## indium tin sulfide In10SnS14 [Pm]
hybrid DFT (HSE06) results
calculated E_g^dir: 1.85 eV
calculated band gap including spin-orbit coupling: 1.66 eV

## CuGeAsS [Pmn21]
an optimally tuned hybrid (PBE-based, with a spin-orbit correction) results
calculated optimally tuned hybrid-functional separation between the lowest direct gap and the fundamental gap: 0.19 eV

## Mn-Ru compound Mn3Ru [Cmcm], (001) surface
DFT (r2SCAN) results
workfunction: 4.47 eV

## calcium indium phosphide CaIn2P2 [P63/mmc]
hybrid DFT (HSE06) results
calculated bandgap energy: 1.15 eV

## ScSbTe3 [R3m], neutral tellurium vacancy, Te-rich
r2SCAN+rVV10 results
defect formation energy: 1.86 eV

## barium magnesium silicide BaMg4Si3 [P4/mmm]
DFT (r2SCAN) results
calculated bandgap energy: 0.00 eV

## Cd5TeS4 [I-4m2]
hybrid DFT (HSE06) results
V/N: 27.3 Å³ per atom

## thallium calcium fluoride TlCaF3 [R3m]
DFT (r2SCAN) results
total magnetic moment per atom: 0.00 Bohr magnetons per atom

## barium cadmium chromium sulfide Ba17CdCr12S36 [P1]
hybrid DFT (HSE06) results
remark: the magnetic order is undecided
total magnetic moment per atom: 0.00 Bohr magnetons per atom

## Zr-Nb-Al compound ZrNbAl6 [P4/mmm], (001) surface
r2SCAN+rVV10 results
specific surface energy: 2.21 J m-2

## Y6AgS4 [C2/m]
DFT (r2SCAN) results
total magnetic moment per atom: 0.00 Bohr magnetons per atom

## zirconium titanium nitride ZrTi2N [Cmmm], (021) surface
DFT (r2SCAN) results
specific surface energy: 2.26 J m-2

## Cu2HgSnTeSe3 [Cm]
hybrid DFT (HSE06) results
calculated bandgap energy: 0.28 eV

## lithium barium lutetium sulfide LiBaLuS3 [C2/m]
derived from r2SCAN, and from the RPA on the lowest face (on RPBE's orbitals, with r2SCAN's relaxation) results
K_Ic (Griffith, RPA): 0.321 MPa √m

## BeSnAsP [Cc]
r2SCAN+rVV10 results
density ρ: 4.66 g cm⁻³
energy relative to the most stable decomposition products: 2 meV/atom
cohesive energy: 3.77 eV per atom

## strontium zinc molybdenum oxide Sr2ZnMoO6 [P21/c]
an optimally tuned hybrid with spin-orbit coupling results
calculated bandgap energy: 4.02 eV
lab value: Sr2ZnMoO6 (I4/m): band gap = 2.7 eV (powder, diffuse reflectance)

## W6Mo [R-3], (70-71) surface
DFT (r2SCAN) results
specific surface energy: 3.63 J m-2

## Ag2CdSiS4 [I-42m], substitutional cobalt on the silver site
r2SCAN, against HSE06's band edges results
donor ionization energy ΔE_D from the conduction band edge: 0.77 eV
deepest defect energy level (above the VBM or below the CBM, whichever is closer): 0.77 eV
defect emission peak energy: 1.09 eV
classical carrier capture barrier ΔE_b: 1.25 eV

## pre-perovskite PbTiO3 [I4/m]
hybrid DFT (HSE06) results
calculated bandgap energy: 3.51 eV

## barium copper sulfide BaCu4S4 [I4/m]
DFT (r2SCAN) results
ΔH_f: -0.76 eV per atom

## gadolinium scandium vanadium oxide Gd7Sc8VO16 [R-3m]
DFT (r2SCAN) results
V/N: 16.9 Å³ per atom

## lanthanum rhodium germanide LaRhGe3 [I4mm]
DFT (r2SCAN) results
density ρ: 7.69 g cm⁻³
energy relative to the most stable decomposition products: -55 meV/atom
cohesive energy: 5.00 eV per atom
DOS at the Fermi level: 0.31 per eV per atom

## titanium nitride Ti3N2 [Immm]
r2SCAN+rVV10 results
ΔH_f: -1.73 eV per atom

## Fe-Ni compound Fe13Ni3 [Amm2], (131) surface
DFT (r2SCAN) results
specific surface energy: 2.59 J m-2

## V4S9Br4 [P4/nmm]
DFT (r2SCAN) results
V/N: 26.1 Å³ per atom

## Ba-Mg-Tl compound Ba3MgTl [Cmcm]
r2SCAN+rVV10 results
total magnetic moment per atom: 0.00 Bohr magnetons per atom

## Na2UTe2O10 [C2/m], (110) surface
band alignment in G0W0 (on r2SCAN's bands) results
ionisation potential of the most stable crystal face from one-shot GW: 8.51 eV
EA (G0W0): 3.94 eV

## yttrium indium oxide Y5In2O2 [Imma]
r2SCAN, for its lowest face results
E_surf: 0.92 J m-2
Φ: 2.87 eV

## ilmenite-type MgSnO3 [R-3]
G0W0 with the Bethe-Salpeter equation (from r2SCAN) results
remark: estimated for the indirect exciton, with the direct one at 5.30 eV
calculated optical energy gap from BSE on top of G0W0: 5.07 eV
lab value: MgSnO3 (phase not stated): optical gap = 3.38 eV (film, direct allowed, spray-deposited from 1:1 Mg:Sn solution, annealed at 500 C, Tauc plot)

## scandium antimonide ScSb5 [P21/m]
DFT (r2SCAN) results
ΔH_f: -0.15 eV per atom

## BaGe4O9 [C2]
DFT (r2SCAN) results
total magnetic moment per atom: 0.00 Bohr magnetons per atom

## Cu2ZrSe3 [C2/m]
DFT (r2SCAN) results
density ρ: 5.93 g cm⁻³
energy relative to the most stable decomposition products: -20 meV/atom
cohesive energy: 4.40 eV per atom